DFT (PBEsol) run on Al1 Ga2 In1 O6 in P3̄m1 (remark: doubtful: it includes the strain energy of another functional's geometry) finished: alloy formation enthalpy from the P63/mmc parent compounds InGaO₃ and AlGaO₃ = 22.47 meV per atom
DFT (PBEsol) run on NiTeSe in P3m1, (11-20) surface, 3.7 Å film finished: average nearest-neighbor distance ⟨dNN⟩ = 2.342 Å, film thickness (nucleus to nucleus) = 2.252 Å, separation of the closest pair of atoms = 2.320 Å
HSE03 run on Br4 Mg1 Zn1, freestanding sheet finished: calculated energy gap = 4.7 eV
DFT (PBE) run on BST 50/50 in Pm, neutral missing O atom (v_O) (site 3 of 4), 30-atom supercell (remark: doubtful: the moment doesn't fit the electron count, so bands are partly filled on this k-mesh) finished: calculated max. energy gap near EF = 1.973 eV, calculated electronic gap between occupied and empty levels = 0.000 eV; vs lab value: BaSrTi2O6 (alloy, Pm-3m): band gap = 3.46 eV (film, optical absorption edge)
DFT (PBE) run on Ge1 Ni4 Si3 Ti4 in Pm finished: heat of formation = -0.8 eV atom⁻¹
DFT (LDA) run on Al2 As2 Ga3 P3(112̄0) in R3m, thickness t = 3.9 Å finished: electron affinity = 4.0 eV
DFT (PBEsol) run on metallic silver, (101̄0)-oriented film, roughly 10 Å in thickness, outermost Ag sites occupied by Pd (remark: doubtful) finished: vacuum work function = 4.9 eV
rev-vdW-DF2 run on Br4 Cl2 Hf1 Zr1 in C2/m finished: calculated energy gap = 0.0 eV
DFT (PBEsol) run on C2 In1 V1 in R3m, neutral missing In atom (Va_In), 28-atom supercell (remark: doubtful: the moment doesn't fit the electron count, so bands are partly filled on this k-mesh) finished: total spin moment per cell = 1.181 μ_B, maximum site-projected spin moment = 0.099 μ_B
rev-vdW-DF2 run on orthorhombic germanium(II) sulfide in Pnma finished: V/N = 21 Å³/atom; vs lab value: volume = 20.48 Å³/atom (diffraction)
hybrid DFT (HSE06) run on Ge1 Si4 Sn1(010) in Imm2, hydrogen-terminated film, 8.1 Å thick finished: VBM depth below vacuum = 4.9 eV
LAK run on spinel copper cobalt sulfide, Si-for-Co substitution (Si_Co), Si doping level: 25% finished: DOS near EF (about ±0.4 eV) = 0.380 states/eV per atom
revPBE run on CdZnS2 in R3m, Au substituting for Zn, 1 in 7 (remark: doubtful: the moment doesn't fit the electron count, so bands are partly filled on this k-mesh) finished: total spin moment per cell = 0.853 μ_B, maximum site-projected spin moment = 0.229 μ_B
DFT (PBEsol) run on Bi1 La2(100) in I4/mmm, thickness t = 4.6 Å finished: average nearest-neighbor distance ⟨dNN⟩ = 3.258 Å, film thickness (nucleus to nucleus) = 2.832 Å, separation of the closest pair of atoms = 3.225 Å
DFT (r2SCAN) run on α′-Ag3In in Pm-3m, neutral In vacancy, 32-atom cell, Ag-rich (remark: doubtful) finished: formation enthalpy = 0.6 eV
DFT (PBEsol) run on Mn2 Ni1 O3(101̄0) in P3̄m1, thickness t = 5.3 Å finished: net magnetic moment μ = 1.6 μB per atom
DFT (r2SCAN) run on marcasite-type ruthenium diantimonide(010) in Pnnm, thickness t = 6.7 Å finished: calculated energy gap = 0.0 eV; vs lab value: bulk RuSb2 (marcasite, Pnnm): band gap = 0.29 eV (single crystal, electrical resistivity)
DFT (PBEsol) run on B2 HfCo finished: heat of formation = -0.4 eV atom⁻¹; vs lab value: formation enthalpy = -95 kJ/mol (experimental value quoted from Guo and Kleppa)
TPSS run on Al2 As3 Ga1(100) in I4̄m2, thickness t = 4.0 Å (remark: doubtful: it includes the strain energy of another functional's geometry) finished: surface formation energy = 0.6 J/m2
DFT (PBE) run on Hf1 O12 Pb4 Sn2 Zr1 in Amm2 finished: conduction-band effective mass = 0.44 m₀
DFT (PBEsol) run on Au1 Ca3(100) in Pnma, thickness t = 7.8 Å (remark: doubtful) finished: DOS near EF (about ±0.2 eV) = 0.788 states/eV per atom
GW (G0W0@PBE) run on Mg1 O6 Sn2 Zn1 in R3 finished: calculated energy gap = 3.2 eV
DFT (PBE) run on ZrSnGe4Si2O16 in Cm finished: hole effective mass mh* harmonically averaged over directions = 1.535 m₀
DFT (PBE) run on Hf1 Te8 W1(100) in P422, thickness t = 13.0 Å (remark: doubtful: it includes the strain energy of another functional's geometry) finished: surface formation energy = 0.1 J/m2
DFT (PBEsol) run on hafnium zirconate(001) in P2₁, thickness t = 10.5 Å finished: electron affinity = 1.5 eV
DFT (PBEsol) run on C3 Pb1 Si3 Sn1, neutral Sn-on-Pb antisite (Sn_Pb) in a sheet, 32-atom supercell (remark: doubtful) finished: vacuum work function = 4.2 eV
SevenNet-l3i5 (machine-learned potential) run on zircon-type lutetium(III) phosphate in I4₁/amd, neutral missing Lu atom (v_Lu), 36-atom simulation cell, with respect to the elemental phases finished: formation enthalpy = 15.0 eV
hybrid DFT (HSE06) run on Sn3GeTe4 in R3m finished: calculated energy gap = 0.2 eV
DFT (LDA) run on Ir3Ge7-type trimolybdenum heptaantimonide, Ge-for-Sb substitution (Ge_Sb) (7-fold site), sublattice concentration 1/28 (remark: doubtful: it includes the strain energy of another functional's geometry) finished: substitution energy E_sub = 0.6 eV
DFT (r2SCAN) run on NiAs-type vanadium monophosphide(101̄0) in P6₃/mmc, thickness t = 10.7 Å finished: DOS near EF (about ±0.2 eV) = 0.879 states/eV per atom
DFT (PBE) run on MoCoSi, (110) film, about 8 Å thick (on the ordered crystal's own axes), with Ti for the outermost Co finished: net magnetic moment μ = 0.1 μB per atom
DFT (LDA) run on Li4AlTaO6 in Amm2, (010) surface, 15.5 Å film finished: VBM depth below vacuum = 5.4 eV